revPBE gives CoTi (Pm-3m) a density of states N(E) averaged over approximately EF ± 0.2 eV of 0.910 states/eV per atom, a mean carrier speed at the Fermi energy of 3.524 10⁵ m/s, a spin polarization ratio near the Fermi energy of 37.73 % and a maximum local spin moment of 0.889 Bohr magnetons. MACE-MPA-0 (machine-learned potential) gives Sr2TiRuO6 (I4/m) an average volume per atom of 12.5 A^3/atom. revPBE gives ScGaAl2O6 (R3) an average volume per atom of 10.1 A^3/atom. PET-MAD-S 1.6 (machine-learned potential) gives tetragonal Sr2MgWO6 (at 20 GPa) an average volume per atom of 11.1 A^3/atom. PET-OMAD-S (machine-learned potential) predicts that ScZnInO4 (R3m) has an average volume per atom of 12.5 A^3/atom. DFT (PBEsol) predicts that dolomite-type BaB2TiO6 (+1% uniaxial strain along [0001]) has an avg. transverse strain εT of -0.199 %. DFT (PBE) gives chalcopyrite MgSiN2 a frequency of the lowest Γ-point optical mode (negative values denote imaginary frequencies) of 290.6 cm-1 and a mean electronic dielectric constant ε∞ of 4.451. HSE06@PBE predicts that GaAlN2 (R3m) has a computed band gap Eg of 4.02 eV. PET-OMAD-S (machine-learned potential) predicts that HgBe3S2Se2 (Pmm2) (+1% biaxial strain in the (010) plane) has an average volume per atom of 18.1 A^3/atom. DFT (PBE) predicts that wurtzite MgO (P63mc) (remark: without LO-TO splitting) has a highest-frequency Γ mode without LO–TO splitting of 517 cm-1. Measurements on MgO (rocksalt, Fm-3m) find a highest zone-centre phonon of 401 cm⁻¹ (powder, IR absorption). revPBE gives PdNi3GeSi (Pmma) (remark: doubtful: it includes the strain energy of another functional's geometry) a heat of formation of -0.34 eV/atom. DFT (PBE) gives cubic KCdF3 (Pm-3m) a theoretical density of 3.876 g/cm³, a mean nearest-neighbour distance of 2.420 Å, a cell parameter a of 4.470 Å and a mean distance between the cadmium site and the 6 closest atoms of 2.235 Å.